Calculated properties

As measured, CaAg (Cmcm) has a volume of 27.22 Å³/atom (diffraction). r²SCAN gives CaAg [P63/mmc] a V/N of 28.5 Å³/atom.
r2SCAN+U predicts that tetragonal RbCrF$_4$ [P4/mbm] has a V/N of 14.9 Å³/atom.
r²SCAN gives monoclinic TlSnS$_2$ [C2/m] a V/N of 25.2 Å³/atom.
r2SCAN+rVV10 gives triclinic Ag$_2$S$_4$O$_{13}$ [P1] a V/N of 13.3 Å³/atom.
As measured, RbFeF4 (Pbcm) has a volume of 15.10 Å³/atom (diffraction). r2SCAN+U predicts that RbFeF4 [I-42m] has a V/N of 20.3 Å³/atom.
r²SCAN predicts that rhombohedral BaCe$_2$EuO$_6$ [R3] has a V/N of 17.1 Å³/atom.
GGA-PBE gives trigonal Cs$_6$Pd$_2$Pt [P$\bar{3}$m1] a V/N of 49.8 Å³/atom.
r²SCAN gives tetragonal GdRhAs [I4$_1$md] a V/N of 20.2 Å³/atom.
GGA-PBE predicts that Be2TiN2 [P63/mmc] has a V/N of 7.6 Å³/atom.
GGA-PBE predicts that orthorhombic Cs$_2$HfTe$_3$ [Ima2] has a V/N of 43.1 Å³/atom.
r2SCAN+rVV10 predicts that rhombohedral KMg$_4$As$_2$P [R$\bar{3}$m] has a V/N of 24.2 Å³/atom.
r²SCAN gives hexagonal Sc$_2$GaC [P6$_3$/mmc] a V/N of 17.3 Å³/atom.
GGA-PBE gives cubic Gd$_2$PdCd [Fm$\bar{3}$m] a V/N of 24.7 Å³/atom.
r2SCAN+U gives orthorhombic CsFeO$_2$ [Pnma] a V/N of 18.9 Å³/atom.
r²SCAN gives orthorhombic KLaTc$_2$O$_6$ [Cmmm] a V/N of 12.4 Å³/atom.
r²SCAN gives KCN [Imm2] a V/N of 22.6 Å³/atom.